Calculated properties

Task: estimate the DFT-PBE result for TiBr3 in P-1.
Answer: cell volume per atom 32.8 Å³ per atom
Measurements on it find a volume of 27.89 Å³/atom (diffraction).

Task: estimate the r2SCAN+D4 result for Bi2Hg6Te9 in Cm.
Answer: cell volume per atom 35.1 Å³ per atom

Task: estimate the DFT (r2SCAN) result for Sc2Cu2In in P4/mbm.
Answer: cell volume per atom 17.9 Å³ per atom

Q: What does HSE06+D3 give for Na2TiSe3 in C2/m?
A: The cell volume per atom is 20.9 Å³ per atom.

Q: What does DFT-PBE give for Hf2ON2 in P-3m1?
A: The cell volume per atom is 12.1 Å³ per atom.

Q: What does DFT (r2SCAN) give for TaBO4 in I41/a?
A: The cell volume per atom is 8.1 Å³ per atom.
Experiment gives TaBO4 (I41/amd) a volume of 8.82 Å³/atom (diffraction).

Q: What does DFT (r2SCAN) give for Sc3Zr2N4 in R-3m?
A: The cell volume per atom is 13.2 Å³ per atom.

Q: What does DFT (r2SCAN) give for Na3AgO2 in Ibam?
A: The cell volume per atom is 14.4 Å³ per atom.
Experiment gives it a volume of 14.74 Å³/atom (diffraction).

Q: What does DFT (r2SCAN) give for CsLiHfSe2S in Cmcm?
A: The cell volume per atom is 26.2 Å³ per atom.

Task: estimate the DFT (r2SCAN) result for Na4Al3Si3O12(O2) in P1.
Answer: cell volume per atom 14.2 Å³ per atom

Q: What does DFT (r2SCAN) give for Ti2NbBi in Ama2?
A: The cell volume per atom is 18.9 Å³ per atom.

Task: estimate the DFT (r2SCAN) result for α-lithium magnesium nitride in F-43m (no spin).
Answer: cell volume per atom 10.2 Å³ per atom